orthorhombic SiSe2: calculated and measured properties

### Volume
| source | value | notes |
|---|---|---|
| HSE06 | 35.55 Å³/atom | calculated |
| PBE+D3 | 27.03 Å³/atom | calculated |
| r2SCAN+D3 | 28.02 Å³/atom | calculated |
| r2SCAN+rVV10 | 27.98 Å³/atom | calculated |
| LDA | 25.95 Å³/atom | calculated |
| PBEsol | 28.6 Å³/atom | calculated |
| PBE0 | 35.72 Å³/atom | calculated |
| r2SCANh | 30.61 Å³/atom | calculated |
| PBE | 36.88 Å³/atom | calculated |
| r2SCAN0 | 30.61 Å³/atom | calculated |
| optB88-vdW | 28.3 Å³/atom | calculated |
| r²SCAN | 30.57 Å³/atom | calculated |
| PBEsol+D3 | 25.83 Å³/atom | calculated |
| PET-MAD-S 1.6+D3(BJ) (machine-learned potential) | 28.08 Å³/atom | calculated |
| measured | 28.28 Å³/atom | diffraction |
| measured | 28.25 Å³/atom | diffraction |